Q: What does r²SCAN give for Nb6Ni16Ge3As4 (space group R-3m)?
A: The shear modulus μ is 79 GPa and the tensile modulus is 211 GPa.

Q: What does DD-r2SCANH with spin-orbit coupling give for Mg₁₁CdZn₁₂O₂₄ (space group Pm, #6)?
A: The calculated VBM–CBM gap is 5.0 eV.

Q: What does HSE06 give for Ca₆GeO₈ (space group Fm3̄m, #225)?
A: The heat of formation is -2.8 eV per atom.

Task: estimate the r2SCAN+rVV10 result for 1T-PtTe₂.
Answer: heat of formation -0.4 eV per atom
In the lab, PtTe2 (P-3m1) shows a formation enthalpy of -81 kJ/mol (powder, 298.15 K, calorimetry).

Task: estimate the r²SCAN result for BaC₆ (space group P6₃/mmc, #194).
Answer: density ρ 4.07 g/cm3, signed distance to the hull of all other phases (positive above) -27 meV atom⁻¹, atomisation energy per atom 6.96 eV per atom and total density of states (TDOS) at E_F 0.21 per eV per atom

Q: What does r²SCAN give for Zr₅Ni₆Sn₅ (space group I4̄m2, #119)?
A: The net magnetic moment μ is 0.0 μ_B/atom.

Q: What does r²SCAN give for the (3 3 1) facet of Sm₂Ge₂O₇ pyrochlore (remark: may be polar)?
A: The surface energy γ is 1.4 J/m2.

Task: estimate the HSE06 result for Ga4Ge3O12 (space group Pnma).
Answer: electron Fermi-surface complexity factor calculated with the HSE06 hybrid functional 1, effective mass m* of electrons along the axis of smallest mass from the HSE06 hybrid functional 0.31 m0, HSE06 electron effective mass along the heaviest direction 0.37 m0, min[E_CB2(k) − E_CB1(k)] for k near the CBM (HSE06) 0.52 eV, assured electron complexity factor (HSE06) 1 and assured conduction-band density of states effective mass at the HSE06 level 0.32 m0